Calculated properties

crystal; space group; case; functional; remark; result; observed
CaCu5-type LaNi5; -; under 16 GPa; vdW-DF; doubtful; mean atomic volume 13.6 Å3/atom; LaNi5 (P6/mmm) at ambient pressure: volume 14.42 Å³/atom (diffraction)
Ru2IrNiAl4; R-3m, no. 166; -; PBEsol; -; mean atomic volume 12.9 Å3/atom; -
PbGeSTe; R3m; -; PET-OMat-S (machine-learned potential); -; "shear modulus (VRH average) 16.24 GPa; Hill Young's modulus E_H 41.27 GPa; C11 66.90 GPa; C12 21.59 GPa; C13 20.20 GPa; C33 31.49 GPa"; -
WCo2Ni2Si7; R3m, no. 160; under biaxial strain of +0.5% in the (0001) plane; GFN1-xTB (tight binding); doubtful: it relaxed to a cell whose proportions differ from the given one's by over 8%; mean atomic volume 15.6 Å3/atom; -
In4Ga2P5As; Pm, no. 6; +2% (100) biaxial strain, out-of-plane dimension fixed; PET-OMAD-S (machine-learned potential); -; "energy difference ΔE with respect to the unstrained lattice 8.352 meV per atom; average in-plane stress (tensile positive) 2.664 GPa"; -
CuO; P42/mmc; at 8 GPa; RPBE; -; "D(E) averaged from about 0.2 eV below to about 0.2 eV above E_F 0.570 states/eV per atom; mean magnitude of the group velocity on the Fermi surface 2.894 10⁵ m/s"; -
Cd4Zn2S3Se3; P3m1; -; revTPSS; doubtful: it includes the strain energy of another functional's geometry; ΔH_f -0.56 eV atom⁻¹; -
Ge2Si; C2/m, no. 12; -; SCAN; -; computed bandgap 0.68 eV; -
Al4AsSb3; Amm2, no. 38; -; SCAN; -; ΔH_f -0.28 eV atom⁻¹; -
YBiSbO4Br; I4/mmm, no. 139; under biaxial strain of +1.5% in the (001) plane; PET-OMat-S (machine-learned potential); -; lowest zone-centre optic mode frequency (negative when imaginary) 51.59 cm⁻¹; -
Al4AsP3; P-43m, no. 215; -; PBE; without LO-TO splitting; highest optical phonon frequency at Γ 414 cm⁻¹; -
trigonal Mg3Sb2; -; -; PBEsol; -; "shear modulus (VRH average) 19.78 GPa; Hill Young's modulus E_H 51.89 GPa; C11 77.57 GPa; C12 39.85 GPa; C13 24.02 GPa"; shear modulus 15.7 GPa (resonant ultrasound spectroscopy), Young's modulus 41 GPa (approximate value)